Simulation summary

Formula, Space group, Case, Theory, Remark, Result, measured
rock salt scandium(III) nitride, "Fm-3m, cubic", (001) in-plane biaxial strain of +2.4%, WC, -, calculated band gap 0.0 eV, unstrained ScN (Fm-3m): band gap = 0.9 eV
sodium chromium selenide NaCrSe2, "C2/m, monoclinic", P = 3 GPa, DFT-PBE, not the ground state, net moment 0.0 μB/atom, "NaCrSe2 (R-3m) at ambient pressure: saturation moment per atom = 0.75 μB (single crystal, in a saturating field, 2 K, SQUID magnetometry)"
Y2Ti2O5S2, I4/mmm, at 4 GPa, HSEsol, -, calculated smallest direct gap 1.750 eV, Y2Ti2O5S2 (I4/mmm) at ambient pressure: band gap = 1.9 eV
Au2Ni3Sn2 intermetallic, "Cm, monoclinic", uniaxial strain ε = -0.8% along [010], DFT-PBE, -, "density of states within about 0.2 eV of the Fermi level 0.652 states/eV per atom; energy relative to the unstrained cell 0.255 meV/atom; uniaxial stress, positive in tension -0.544 GPa", -
TlF (thallous fluoride), "F-43m, cubic", -, CHGNet 0.3.0 (machine-learned potential), -, volume 30 Å³/atom, TlF (Pma2): volume = 21.63 Å³/atom (diffraction)
GaAl4PAs4, "R3m, rhombohedral", -, BLYP, -, calculated band gap 1.3 eV, -
Al4Sb3P, "P-43m, cubic", uniaxial strain ε = +3% along [111], WC, -, mean electron mass 0.20 m_e, -
WSe2 (tungsten(IV) selenide), -, "2D sheet, strained +4% along both in-plane axes", rSCAN, -, "energy relative to the unstrained cell 44.81 meV/atom; mean in-plane stress, positive in tension 5.360 N/m", -